Crystal	Symmetry	System	measured	Theory	Remark	Calculated band-gap energy [eV]
tetragonal MgGa2SiN4	I-42m, tetragonal	at 9 GPa	-	LMBJ	-	4.42
rhombohedral ordered InP0.2Sb0.8	R3m, rhombohedral	-3% biaxial strain in the (0001) plane	-	HSE06	-	0.00
monoclinic MgCu2SiS2Te2	C2, monoclinic	-	-	WC	-	1.14
hexagonal MoN2 (molybdenum dinitride)	P63/mmc, hexagonal	at 2.5 GPa	-	WC	-	1.05
monoclinic FrRbCu2Te2	C2/m, monoclinic	-	-	PBEsol	-	0.38
Ga2O3	Pbcn	+1% biaxial strain in the (010) plane, other dimensions held	unstrained Ga2O3 (C2/m): band gap 4.8 eV (approximate)	HSE06	-	4.10
TaSiSb	P4/nmm	-	-	rev-vdW-DF2	-	0.00
cubic Au4Mg3In5	P-43m, cubic	-	-	HSE06	-	0.00
triclinic AgSO4 (silver(II) sulfate)	P-1, triclinic	+1.5% biaxial strain in the (010) plane	-	HSE06	doubtful	1.24
orthorhombic Y2Mn2FeCoGe4	C222, orthorhombic	-	-	LDA	-	0.00
orthorhombic MgCd4S2Se3	Imm2, orthorhombic	+3% biaxial strain in the (001) plane, other dimensions held	-	r2SCAN0	doubtful: the k-mesh, or the interpolation on it, may be too coarse	2.71
trigonal Pb2SnS2Te	P3m1, trigonal	-	-	HSEsol	-	0.55
rhombohedral PdCu	R-3m, rhombohedral	on the lattice of PdAg	unstrained PdCu (Pm-3m): band gap 0 eV (metallic, no gap)	HISS	-	0.00
wurtzite zinc(II) oxide	-	-	band gap 3.2 eV (wurtzite)	optB88-vdW	-	0.96
Cs2SeF2Cl4	I4/mmm	+2.25% uniaxial strain along [110], other dimensions held	-	HSE06	-	3.60
tetragonal Sr3ZnIn2	P4/mmm, tetragonal	on the lattice of Sr3MgIn2	-	r²SCAN	-	0.00
GaAl2P3	P3m1	-	-	DD-PBE0	-	2.16
trigonal Na2ThP2	P-3m1, trigonal	+1.5% uniaxial strain along [0001]	-	r2SCAN+SOC	-	1.69
tetragonal TaPt	P4/nmm, tetragonal	-	TaPt (phase not stated): band gap 0 eV (a metal, no gap)	LAK	-	0.00
tetragonal Rb2SeBr4	I4/mmm, tetragonal	+2% biaxial strain in the (110) plane	-	HSE06	-	2.90
tetragonal Cs2SeCl4Br2	I4/mmm, tetragonal	-3% biaxial strain in the (001) plane	-	DSH	-	3.89
ZnGa2Se3Te	P1	-	-	LDA	-	1.13
TiNbGaAl	Pmmm	+2% biaxial strain in the (100) plane, other dimensions held	-	HSE06	-	0.00
stannite Cu2HgSiTe4	I-42m, tetragonal	+0.8% uniaxial strain along [100]	-	GW (G₀W₀@r2SCAN)	-	0.48
tetragonal NaHg2GaTe4	I-42m, tetragonal	on the lattice of AgHg2GaTe4	-	LDA	-	0.20
orthorhombic Ti5Pd	Cmmm, orthorhombic	+3% uniaxial strain along [100]	-	r2SCAN+SOC	-	0.00
monoclinic Li2Ga2STe3	C2, monoclinic	-	-	DD-r2SCANH	-	3.08
tetragonal Ag2CuAsS4	I-4, tetragonal	-	-	optB88-vdW	-	0.00
B2 ZrRu	Pm-3m	-	-	HSE06	-	0.00
tetragonal La2MgZnN	P4/mmm, tetragonal	at 1.5 GPa	-	LDA	-	0.00
tetragonal CuMnAs	P4/nmm, tetragonal	-3% biaxial strain in the (001) plane, other dimensions held	-	HSE06	not the ground state; doubtful: it relaxed to a cell whose proportions differ from the given one's by over 8%	0.00
tetragonal Be2SnGeP4	I-4, tetragonal	-1.5% biaxial strain in the (001) plane	-	HSE06	-	1.54